Calculated properties

formula; symmetry; case; functional; remark; result; expt.
Na₂B₂ZrO₆; R3̄m; -; r²SCAN; -; calculated band gap 4.0 eV; -
Ga7As2Sb5; R3m; -; PBEsol; -; "elastic constant C44 29.39 GPa; Poisson's ratio (Hill average) 0.258; Vickers hardness (empirical estimate) 4.815 GPa; longitudinal speed of sound in a polycrystal 4.212 km/s; transverse speed of sound in a polycrystal 2.407 km/s; elastic Debye temperature 265.9 K"; -
CdHgZn₅S₇; R3m; -; PBEsol; -; electron effective mass 0.13 electron masses; -
BiN₂F₅; Immm; +1.2% shear strain between [010] and [100]; r2SCAN+D3(BJ); -; "mean distance to the nearest neighbour 1.767 Å; shortest distance from F to its first shell of neighbours 1.963 Å; longest distance from F to its first shell of neighbours 2.139 Å"; -
CaPdAl6; P4/mmm; -2.4% biaxial strain in the (001) plane; PBEsol; -; lowest optical phonon at the zone centre (negative if imaginary) 102.5 cm⁻¹; -
RuPSe; P2₁/c; at 9 GPa; r²SCAN; without LO-TO splitting; highest zone-center phonon 414 cm⁻¹; -
CaMgSn; P4/nmm; -; PBEsol; -; density of states within about 0.4 eV of the Fermi level 0.240 states/eV per atom; -
Ti₂Sn₃S₇Se₃; P3m1; -0.75% uniaxial strain along [11-20]; PET-OMAD-S+D3(BJ) (machine-learned potential); "doubtful; without LO-TO splitting"; highest zone-center phonon 370 cm⁻¹; -
Rb₂NaRhI₄Br₂; C2/m; -; r2SCAN+D3(BJ); -; volume 36 Å³ per atom; -
B₆AsN₅; P31m; -; r²SCAN; -; "density 4.100 g/cm³; mean distance to the nearest neighbour 1.629 Å; lattice constant a 4.682 Å; lattice constant c 4.477 Å; mean distance from N to its 4 nearest neighbours 1.623 Å; mean distance from As to its 4 nearest neighbours 1.911 Å"; -
MgGdCu₂; Fm3̄m; -; r²SCAN; -; formation energy -0.1 eV per atom; -
YNi₃Zn₂; P6/mmm; -; LDA; -; volume 14 Å³ per atom; -
CaMgPd2O6; Amm2; -; PBEsol; -; formation energy -1.5 eV per atom; -
LaNi₂Si; Pmmn; -; r²SCAN; -; lowest optical phonon at the zone centre (negative if imaginary) 64.09 cm⁻¹; -
LaMoO4; C2/c; -; PBEsol; -; mean distance from Mo to its 4 nearest neighbours 1.874 Å; -
Sr4IrRu; P4/mmm; -; PBEsol+DMFT; -; calculated band gap 0.0 eV; -
Nb₆PtAg; Pm3̄; -; HSE12s+SOC; -; density of states within about 0.2 eV of the Fermi level 0.895 states/eV per atom; -
ordered ZrS₁.₇₅Te₀.₂₅; R3m; -; HSE06; -; "elastic constant C13 21.94 GPa; elastic constant C33 93.15 GPa; elastic constant C44 27.99 GPa; Poisson's ratio (Hill average) 0.230; longitudinal speed of sound in a polycrystal 4.443 km/s; transverse speed of sound in a polycrystal 2.632 km/s"; -
MgCdSeTe; I2₁2₁2₁; -; PET-OMAD-S (machine-learned potential); -; formation energy -0.7 eV per atom; -
Cu₂GaAlS₄; I4̄; -; r²SCAN; -; highest zone-centre vibration of the computed cell 437.0 cm⁻¹; -
TaNb₂Pt₃; P4/mmm; -; PBEsol; -; formation energy -0.7 eV per atom; -
Ti₁₀CdIn; C2/m; -; OFR2; -; "density of states within about 0.4 eV of the Fermi level 1.278 states/eV per atom; energy of mixing from Ti5In and Ti5Cd in the Cmmm structure -2.727 meV/atom"; -
Sc₂PdAl₃; R3̄m; -; HSE12s; -; lowest optical phonon at the zone centre (negative if imaginary) 125.6 cm⁻¹; -
In₃GaAlN₅; R3m; +3% biaxial strain in the (10-10) plane; HSE06; -; volume 14 Å³ per atom; -
NaLiBe2P2; P-3m1; -; PET-OMAD-S (machine-learned potential); -; bulk modulus 53 GPa; -
ordered Sn₀.₂₅Si₀.₇₅; R3m; on the lattice of GeSi3; r²SCAN; without LO-TO splitting; highest zone-center phonon 545 cm⁻¹; -
Cd₂Si₃GeO₁₀; P1̄; -; PBEsol+D3; doubtful; hole mass (harmonic mean over directions) 2.808 m_e; -
Co₂HfGa; P4/mmm; -; HSE06; doubtful: the cell and its end members may not have kept one structure; energy of mixing from CoGa and CoHf in the Pm-3m structure 188.2 meV/atom; -
tungsten dinitride; P6̄m2; +1.2% biaxial strain in the (10-10) plane; PBEsol; -; volume 10 Å³ per atom; unstrained WN2 (R-3m): volume 13.18 Å³/atom (diffraction)
α-calcium difluoride; -; started as Immm; PET-OMAD-S (machine-learned potential); -; bulk modulus 83 GPa; bulk modulus 86 GPa (fluorite, equation of state)
BaY; P-6m2; -; GAM; -; formation energy 0.3 eV per atom; -
LuCuOTe; P4/nmm; -; PBEsol; -; lowest optical phonon at the zone centre (negative if imaginary) 51.64 cm⁻¹; -